Simulation summary

Q: What does optB88-vdW give for B20 PdAl (+1% biaxial strain in the (001) plane)?
A: The atomic volume is 15.0 Å³ per atom.

Task: estimate the CHGNet 0.3.0+D3(BJ) (machine-learned potential) result for monoclinic SO₂ [P2₁, monoclinic].
Answer: atomic volume 17.1 Å³ per atom
In experiments on SO2 (Aea2), the volume is 18.45 Å³/atom (143 K, diffraction).

Task: estimate the MS-B86bl result for tetragonal CoNiCu₂ [I-4m2, tetragonal].
Answer: atomic volume 11.1 Å³ per atom

Q: What does PBEsol give for Ti3NbMoGa3 [P4mm]?
A: The atomic volume is 15.7 Å³ per atom.

Task: estimate the PBEsol result for tetragonal SrMo₂Ge₂C [P4/mmm, tetragonal].
Answer: atomic volume 16.8 Å³ per atom

Task: estimate the WC result for SrCd2F6 [P-31m].
Answer: atomic volume 16.6 Å³ per atom

Task: estimate the HSE06 result for orthorhombic TiNi₂ [Cmcm, orthorhombic].
Answer: atomic volume 12.1 Å³ per atom

Q: What does PET-OMAD-S+D3(BJ) (machine-learned potential) give for monoclinic MgZnHgO₃ [P2/m, monoclinic] (+2% uniaxial strain along [001])?
A: The atomic volume is 11.5 Å³ per atom.